{"compound": "Rb2CuCl4", "space_group": "Cmce, orthorhombic", "experimental value": "volume 28.70 Å³/atom (diffraction)", "method": "PBE", "volume [Å³/atom]": 30}
{"compound": "α-La2S3", "experimental value": "formation enthalpy -1184.1 kJ/mol (rhomb, 298 K)", "method": "r2SCAN", "formation energy [eV/atom]": -2.5}
{"compound": "Ba2ThHfO6", "space_group": "I4/m", "method": "r2SCAN", "net magnetic moment [μB/atom]": 0.0}
{"compound": "Na7Co4O12", "space_group": "C2, monoclinic", "method": "r2SCAN", "volume [Å³/atom]": 10}
{"compound": "K3PdP2I", "space_group": "P21/m, monoclinic", "method": "r2SCAN+rVV10", "density [g/cm³]": 3.25, "energy above competing phases [meV/atom]": 37, "cohesive energy [eV/atom]": 3.14}
{"compound": "YIrTe", "space_group": "F-43m, cubic", "method": "r2SCAN", "shear modulus [GPa]": 52, "Young's modulus [GPa]": 136}
{"compound": "PbO2", "space_group": "R-3m", "experimental value": "PbO2 (β, P42/mnm): optical gap 1.7 eV", "method": "r2SCAN+rVV10", "theoretical band gap [eV]": 0.0}
{"compound": "CdPt(BO3)2", "space_group": "R-3", "system": "gap: HSE06, wavelength: 589, thickness: 500", "method": "r2SCAN+rVV10", "theoretical Kane energy of the transition across the least direct gap [eV]": 0.03}